First-principles data

Within SevenNet-0 (machine-learned potential), SrSbAsO₆ (space group P312, no. 149) (remark: without LO-TO splitting) is found to have a highest optical phonon frequency at Γ of 670 cm^-1. ordered GaP₀.₂As₀.₈ (space group I-4m2, no. 119) (-1.6% biaxial strain in the (001) plane) was studied in PET-MAD-S 1.6 (machine-learned potential) (remark: without LO-TO splitting), where its highest optical phonon frequency at Γ equals 357 cm^-1. niobium chromium carbide (Nb₃CrC₄) (space group Pm-3m, no. 221) (+1% biaxial strain in the (001) plane) was studied in DFT-HSE06 (remark: without LO-TO splitting), where its highest optical phonon frequency at Γ equals 638 cm^-1. TaNiGa (space group F-43m) (+2% biaxial strain in the (001) plane) was studied in optB88-vdW (remark: without LO-TO splitting), where its highest optical phonon frequency at Γ equals 254 cm^-1. Ca3Se2Te (space group P-3m1) was studied in DFT (LDA) (remark: without LO-TO splitting), where its highest optical phonon frequency at Γ equals 252 cm^-1. GeBi₂Te₄ (space group R-3m, no. 166) (on the lattice of SnBi2Te4) was studied in GFN1-xTB (tight binding) (remark: without LO-TO splitting), where its highest optical phonon frequency at Γ equals 183 cm^-1. As measured, unstrained GeBi2Te4 (R-3m) has a highest zone-centre phonon of 159.8 cm⁻¹ (single crystal, 4 K, Raman scattering). Within MACE-MPA-0 (machine-learned potential), manganese osmium silicide (Mn₂OsSi) (space group Pmmm, no. 47) (+2.4% biaxial strain in the (100) plane) (remark: without LO-TO splitting) is found to have a highest optical phonon frequency at Γ of 286 cm^-1. ordered Ga₀.₇₅Al₀.₂₅N (space group R3m, no. 160) was studied in PET-OMat-S (machine-learned potential) (remark: without LO-TO splitting), where its highest optical phonon frequency at Γ equals 753 cm^-1. Ge₂Se (space group Cmcm, no. 63) (at 2 GPa) was studied in r2SCAN+rVV10 (remark: without LO-TO splitting), where its highest optical phonon frequency at Γ equals 315 cm^-1. B4PSb3 (space group R3m) was studied in DFT-r2SCAN (remark: without LO-TO splitting), where its highest optical phonon frequency at Γ equals 744 cm^-1. zinc-blende cobalt mononitride (at 6 GPa) was studied in DFT-PBEsol (remark: without LO-TO splitting), where its highest optical phonon frequency at Γ equals 664 cm^-1. Within SevenNet-l3i5 (machine-learned potential), ordered Mg₀.₅Zn₀.₅Se (space group R-3m, no. 166) (remark: without LO-TO splitting) is found to have a highest optical phonon frequency at Γ of 232 cm^-1. Within DFT-PBEsol, In3Ga3Al2N8 (space group R3m) (remark: without LO-TO splitting) is found to have a highest optical phonon frequency at Γ of 795 cm^-1. CuCNS (space group P6₃mc, no. 186) was studied in DFT-r2SCAN (remark: without LO-TO splitting), where its highest optical phonon frequency at Γ equals 2237 cm^-1. Experiment gives CuCNS (3-layer polytype, R3m) a highest zone-centre phonon of 2173 cm⁻¹ (powder, Raman). cadmium tin nitride (space group I-42d, no. 122) (on the lattice of CdGeN2) was studied in DFT-r2SCAN (remark: without LO-TO splitting), where its highest optical phonon frequency at Γ equals 820 cm^-1. Within HSE12, AcSCl (space group F-43m, no. 216) (remark: without LO-TO splitting) is found to have a highest optical phonon frequency at Γ of 222 cm^-1. Within B3LYP, BiGa₂Rh₄Ta₄Sb (space group I-4, no. 82) (remark: without LO-TO splitting) is found to have a highest optical phonon frequency at Γ of 231 cm^-1. Within DFT-PBEsol, monoclinic TaBiBa₂O₆ (+3% biaxial strain in the (100) plane, other dimensions held) (remark: without LO-TO splitting) is found to have a highest optical phonon frequency at Γ of 711 cm^-1. BSi2P (space group I-42d) (at 8 GPa) was studied in PET-MAD-S 1.6 (machine-learned potential) (remark: without LO-TO splitting), where its highest optical phonon frequency at Γ equals 804 cm^-1. intermetallic YLiGa (space group P6₃/mmc, no. 194) (at 4 GPa) was studied in DFT-r2SCAN (remark: without LO-TO splitting), where its highest optical phonon frequency at Γ equals 441 cm^-1. Within DFT-r2SCAN, rhombohedral BTO (+1.6% biaxial strain in the (11-20) plane, other dimensions held) (remark: without LO-TO splitting) is found to have a highest optical phonon frequency at Γ of 561 cm^-1. In the lab, unstrained BaTiO3 (R3m) shows a highest zone-centre phonon of 522 cm⁻¹ (single crystal, Raman scattering). potassium hexafluorotantalate (space group R-3m, no. 166) was studied in PET-MAD-S 1.6+D3(BJ) (machine-learned potential) (remark: without LO-TO splitting), where its highest optical phonon frequency at Γ equals 684 cm^-1. calcium scandium ruthenium oxide (Ca₂ScRuO₆) (space group Fm-3m, no. 225) was studied in DFT-HSE06 (remark: not the ground state; without LO-TO splitting), where its highest optical phonon frequency at Γ equals 895 cm^-1. intermetallic NiFe₃ (space group Pmmm, no. 47) was studied in DFT-PBEsol (remark: doubtful; without LO-TO splitting), where its highest optical phonon frequency at Γ equals 289 cm^-1.